Computed values

monoclinic Pb$_{2}$Se$_{2}$VO$_{8}$Cl (space group P2$_{1}$, #4) | PBEsol | calculated band gap: 1.33 eV [expt.: Pb2Se2VO8Cl (monoclinic): band gap 2.41 eV]
In2TeSe, sheet, -1.5% biaxial strain in its plane | LDA | calculated band gap: 1.02 eV
GaTaO4 (space group P1) | TPSS | calculated band gap: 4.37 eV [expt.: GaTaO4 (P2/c): band gap 4.61 eV (powder, diffuse reflectance)]
trigonal ordered WSe$_{1.5}$Te$_{0.5}$ (space group P3m1, #156), +2% biaxial strain in the (0001) plane, other dimensions held | PBE+D3(BJ) | calculated band gap: 0.64 eV
rhombohedral Mg$_{2}$Li$_{2}$CO (space group R3m, #160) | HSEsol | calculated band gap: 0.00 eV
orthorhombic TaTiSiGe (space group Pmm2, #25) | LDA+SOC | calculated band gap: 0.00 eV
orthorhombic SnPb$_{3}$O$_{4}$ (space group Imma, #74) | HSE03 | calculated band gap: 1.27 eV
CoNiSi2 (space group P4/mmm), -3.6% biaxial strain in the (100) plane | PBEsol | calculated band gap: 0.00 eV
monoclinic HfCl$_{4}$ (space group P2/c, #13), +6.75% shear strain between [010] and [001] | HSE06@PBE | calculated band gap: 5.34 eV
Bi2FeScO6 (space group R3) | r2SCAN | calculated band gap: 1.87 eV
cubic diamond (C), at 9 GPa | GW (G0W0 from PBE) | calculated band gap: 5.45 eV [expt.: C (diamond, Fd-3m) at ambient pressure: band gap 5.6 eV]
cubic Te (space group Pm$\bar{3}$m, #221) | BLYP | calculated band gap: 0.00 eV [expt.: Te (trigonal): band gap 0.33 eV (thermal gap)]